DFT results

## D022 Pd3Ta, -0.5% biaxial strain in the (110) plane
SevenNet-l3i5 (machine-learned potential) results
average volume per atom: 16 Å^3/atom
experiment: unstrained Pd3Ta (I4/mmm): volume = 15.01 Å³/atom (diffraction)

## aluminium arsenate (C2221, #20)
SCAN0 results
average volume per atom: 15 Å^3/atom
experiment: AlAsO4 (P3121): volume = 13.61 Å³/atom (173 K, diffraction)

## Al3Mo2 (I4/mmm, #139)
TM results
average volume per atom: 15 Å^3/atom

## CuS2SeSrY (Cmcm, #63)
PBEsol results
average volume per atom: 22 Å^3/atom

## Cs3Tl2GaO6 (C2/m)
PBEsol results
average volume per atom: 17 Å^3/atom

## AgCuGa2V4 (Pm, #6)
PET-OMat-S (machine-learned potential) results
average volume per atom: 14 Å^3/atom

## CdCu2SnTe4 (I-4, #82)
PET-OMAD-S (machine-learned potential) results
average volume per atom: 30 Å^3/atom

## Ni3Pt4Cu (P4/mmm), +3% uniaxial strain along [001]
PBEsol results
average volume per atom: 13 Å^3/atom

## Au2CdGeTe4 (Amm2, #38)
BEEF-vdW results
average volume per atom: 34 Å^3/atom

## Ba2CaNbO6 (C2/m, #12)
SevenNet-0 (machine-learned potential) results
average volume per atom: 16 Å^3/atom

## Ga2VZn (I-4m2, #119), +1.2% uniaxial strain along [001]
vdW-DF3-opt2 results
average volume per atom: 14 Å^3/atom

## Bi2CdSn2 (I4/mmm, #139)
PBEsol results
average volume per atom: 29 Å^3/atom

## As7B2GaIn4 (Imm2, #44)
PBEsol results
average volume per atom: 23 Å^3/atom

## LaMn2NSi2 (Cmmm, #65)
MACE-MPA-0 (machine-learned potential) results
average volume per atom: 14 Å^3/atom

## Al3Mo2Nb4 (P-3m1, #164)
r2SCAN results
average volume per atom: 17 Å^3/atom

## FeIr8 (I4/mmm, #139)
PET-OMat-S (machine-learned potential) results
average volume per atom: 14 Å^3/atom

## Ga6SSe3Te2 (P3m1, #156)
SevenNet-0+D3(BJ) (machine-learned potential) results
average volume per atom: 26 Å^3/atom

## Au2Bi2In (P63/mmc, #194)
r2SCAN results
average volume per atom: 26 Å^3/atom

## Sr6LiMgIn4 (C2/m)
PET-OMAD-S (machine-learned potential) results
average volume per atom: 33 Å^3/atom

## NaBaSrO6At (F-43m)
PBEsol results
average volume per atom: 15 Å^3/atom

## Fe4V5W (P4/mmm, #123)
r2SCAN results
remark: doubtful
average volume per atom: 13 Å^3/atom

## AgAl5BaNi (C2/m, #12), -0.75% uniaxial strain along [010]
r2SCAN results
average volume per atom: 19 Å^3/atom

## Cr6SiW (Pm-3, #200)
r2SCAN results
average volume per atom: 12 Å^3/atom

## Al3Ir3Ti2 (R-3m, #166)
HSE06 results
average volume per atom: 15 Å^3/atom